Computed values

We ran vdW-DF3-opt1 on trigonal Bi<sub>2</sub>SbTe<sub>3</sub> (space group P-3m1) and found that its V/N is 33.3 Å^3/atom.
We ran r2SCAN meta-GGA on Au2HgSnS2Te2 (space group Fmm2) and found that its V/N is 28.6 Å^3/atom.
When rhombohedral Hf<sub>2</sub>V<sub>3</sub>Rh (space group R-3m) is calculated with r2SCAN+D3(BJ)-ATM, the V/N is 16.0 Å^3/atom.
Measurements on unstrained TiAl2 (Cmmm) find a volume of 16.09 Å³/atom (diffraction). When TiAl2 (space group I41/amd) (+2% biaxial strain in the (001) plane) is calculated with r2SCAN meta-GGA, the V/N is 16.1 Å^3/atom.
Experiment gives unstrained TaTe2 (C2/m) a volume of 26.32 Å³/atom (diffraction). We ran rev-vdW-DF2 on monoclinic TaTe<sub>2</sub> (space group C2/m) ((100) biaxial strain, ε = -1.5%) and found that its V/N is 26.0 Å^3/atom.
When tetragonal Ti<sub>6</sub>MnCo (space group I4/mmm) is calculated with r2SCAN meta-GGA, the V/N is 15.0 Å^3/atom.
We ran PET-OMAD-S (machine-learned potential) on Ga3Al2P4Sb (space group Imm2) (+4.5% biaxial strain in the (001) plane) and found that its V/N is 22.6 Å^3/atom.
In experiments on unstrained TiCu2Al (Fm-3m), the volume is 13.66 Å³/atom (diffraction). When hexagonal TiCu<sub>2</sub>Al (space group P6<sub>3</sub>/mmc) ((0001) biaxial strain, ε = -0.75%) is calculated with r2SCAN-L, the V/N is 13.9 Å^3/atom.
We ran HSE06 hybrid DFT on tetragonal Hf<sub>2</sub>CrZn (space group P4/mmm) and found that its V/N is 17.6 Å^3/atom.
We ran r2SCAN meta-GGA on SbB2NAs2 (space group Imm2) and found that its V/N is 15.2 Å^3/atom.
When monoclinic Cs<sub>2</sub>PdHg<sub>2</sub>Cl<sub>8</sub> (space group C2/m) is calculated with DFT (PBEsol), the V/N is 29.5 Å^3/atom.
We ran SevenNet-l3i5+D3(BJ) (machine-learned potential) on HfSn4S8Se2 (space group C2/m) (+3% biaxial strain in the (001) plane) and found that its V/N is 23.5 Å^3/atom.